Computed values

Compound; Space group; Case; observed; Functional; Result
B2 GaCo; Pm-3m; under uniaxial strain of -2.4% in the [110] direction; -; PBE; "density 8.971 g/cm³; mean distance to the nearest neighbour 2.482 Å; shortest distance from Ga to its first shell of neighbours 2.482 Å; longest distance from Ga to its first shell of neighbours 2.504 Å; mean transverse strain 1.006 %"
Bi4O4TeSe; Cmmm; +2% [010] uniaxial strain, lateral dimensions fixed; -; PBEsol; "energy relative to the unstrained cell 2.281 meV/atom; uniaxial stress, positive in tension 2.138 GPa"
CuW; R-3m; -; -; EAM (force field); volume 15.1 Å³ per atom
SnWO5; Pmn21; -; -; PBEsol; energy of formation -1.87 eV per atom
Al; Fm-3m; -; melting point 660 °C (99% purity); r2SCAN; "density of states within about 0.2 eV of the Fermi level 0.356 states/eV per atom; mean Fermi velocity 15.29 10⁵ m/s; melting point 1106 K"
lonsdaleite Ge; -; -; "Ge (P63/mmc): a = 3.986, c = 6.577 Å (nanostructure, synchrotron X-ray diffraction); Ge (α, Fd-3m): density 5.32 g/cm³"; PBEsol; "lattice constant a 3.999 Å; lattice constant c 6.585 Å; density 5.291 g/cm³; mean distance to the nearest neighbour 2.452 Å"
SnSc2CoO6; P-6m2; -; -; PBE; "density of states within about 0.2 eV of the Fermi level 0.210 states/eV per atom; spin polarisation near the Fermi level -69.83 %; largest spin moment on one atom 2.749 μB"
Al2YLaO6; I-42m; +3% equibiaxial strain in (100), other strain components zero; -; r2SCAN+D3(BJ); "hole mass (harmonic mean over directions) 1.007 m_e; energy relative to the unstrained cell 29.14 meV/atom; mean in-plane stress, positive in tension 13.92 GPa"